{"compound": "Cd2ZnTe3", "space_group": "I-4m2", "system": "-3% uniaxial strain along [001]", "method": "HSE06@PBE", "computed minimum vertical band gap [eV]": 1.603}
{"compound": "SrMg2Bi2", "space_group": "P-3m1", "system": "-1.2% uniaxial strain along [11-20]", "method": "LDA", "volume per atom [Å³ per atom]": 30.2}
{"compound": "β′-AgZn", "method": "CHGNet 0.3.0 (machine-learned potential)", "remark": "without LO-TO splitting", "highest phonon wavenumber at q = 0 (without LO–TO splitting) [cm^-1]": 102}
{"compound": "CsKGe2Br6", "space_group": "Pm", "system": "-2% uniaxial deformation along [100]", "method": "PET-OMAD-S (machine-learned potential)", "volume per atom [Å³ per atom]": 34.3}
{"compound": "GeO2", "space_group": "Cc", "system": "(001) biaxial strain, ε = +0.75%", "experiment": "unstrained GeO2 (rutile, P42/mnm): band gap 4.68 eV", "method": "LDA", "computed band gap [eV]": 3.19}
{"compound": "Ti2GeO6", "space_group": "C222", "system": "+1.2% uniaxial deformation along [100]", "method": "PBEsol", "computed band gap [eV]": 3.74}
{"compound": "tetragonal WO3", "space_group": "P4/ncc", "method": "vdW-DF-C09", "remark": "without LO-TO splitting", "highest phonon wavenumber at q = 0 (without LO–TO splitting) [cm^-1]": 1053}
{"compound": "Ti3VO6", "space_group": "Pm", "method": "SCAN", "net magnetization [μ_B/atom]": 0.04}
{"compound": "CoNiSi4", "space_group": "C2/m", "system": "(010) biaxial strain, ε = -3%", "method": "GFN1-xTB (tight binding)", "volume per atom [Å³ per atom]": 13.8}
{"compound": "SnPbGe2", "space_group": "R3m", "method": "PET-OMAD-S (machine-learned potential)", "G_Hill [GPa]": 17.73, "E_VRH [GPa]": 46.92, "elastic stiffness coefficient c11 [GPa]": 71.74, "elastic stiffness coefficient c12 [GPa]": 33.42, "elastic stiffness coefficient c13 [GPa]": 27.60, "elastic stiffness coefficient c33 [GPa]": 77.53}
{"compound": "GaAl2Sb3", "space_group": "Imm2", "system": "+2.25% uniaxial strain along [010]", "method": "MACE-MPA-0 (machine-learned potential)", "volume per atom [Å³ per atom]": 30.2}
{"compound": "KScNb2O6", "space_group": "P4/mmm", "method": "MACE-MPA-0 (machine-learned potential)", "remark": "without LO-TO splitting", "highest phonon wavenumber at q = 0 (without LO–TO splitting) [cm^-1]": 707}
{"compound": "Co2Ni3Si10", "space_group": "Immm", "system": "+2.4% strain along the [010] axis, no transverse cell relaxation", "method": "PBEsol", "mean NN distance [Å]": 2.315, "min. Si–1NN distance [Å]": 2.301, "d_max from Si to its first coordination shell [Å]": 2.786}
{"compound": "TiMoN", "space_group": "I-4m2", "system": "under biaxial strain of +1.6% in the (001) plane, other dimensions fixed", "method": "r²SCAN", "mean NN distance [Å]": 2.087, "min. Mo–1NN distance [Å]": 2.088, "d_max from Mo to its first coordination shell [Å]": 2.159}
{"compound": "K3Cl2Br", "space_group": "P-6m2", "method": "GW (G0W0 from LDA)", "computed minimum vertical band gap [eV]": 6.932}
{"compound": "Cs2Ga2SO3", "space_group": "R-3m", "method": "PBE", "remark": "doubtful", "reciprocal of the direction-averaged inverse hole effective mass [m0]": 2.330}
{"compound": "cubic AlP", "experiment": "smallest direct gap 3.63 eV (zincblende, at zone centre, extrapolated to 0 K)", "method": "HSE06", "computed minimum vertical band gap [eV]": 4.038}
{"compound": "Zn2SeTe", "space_group": "P3m1", "method": "PBE", "bulk modulus K [GPa]": 48}
{"compound": "Zn3MoN4", "space_group": "P21", "method": "HSE06@PBE", "computed band gap [eV]": 1.71}
{"compound": "InGaP2", "space_group": "R3m", "experiment": "InGaP2 (alloy, F-43m): electron mass 0.092 m_e (film, optically detected cyclotron resonance)", "method": "r²SCAN+D4", "electron effective mass m* [m0]": 0.09}
{"compound": "Be2C", "space_group": "Fm-3m", "experiment": "a = 4.342 Å (fluorite type), density 2.44 g/cm³ (ceramic, true specific gravity)", "method": "r²SCAN", "a-axis lattice constant [Å]": 4.321, "calculated density [g cm⁻³]": 2.473, "mean NN distance [Å]": 1.871, "min. Be–1NN distance [Å]": 1.871, "d_max from Be to its first coordination shell [Å]": 1.871}
{"compound": "SiO2", "space_group": "P6322", "system": "(10-10) biaxial strain, ε = -1.2%", "experiment": "unstrained SiO2 (amorphous): band gap 8.9 eV (approximate)", "method": "HSE06@PBE", "computed band gap [eV]": 7.27}
{"compound": "Co4Ni4Ge3Si5", "space_group": "Pm", "method": "MACE-MPA-0 (machine-learned potential)", "volume per atom [Å³ per atom]": 12.4}
{"compound": "TiReGe", "space_group": "P-62m", "system": "+2% uniaxial deformation along [11-20]", "method": "r²SCAN", "strain energy [meV atom⁻¹]": 4.914, "tension-positive uniaxial stress [GPa]": 5.254}